DFT results

Within r2SCAN+rVV10, NiSi3P4 [I-42m] is found to have a V/N of 17.2 Å³ per atom. When it is measured, the volume is 17.22 Å³/atom (diffraction).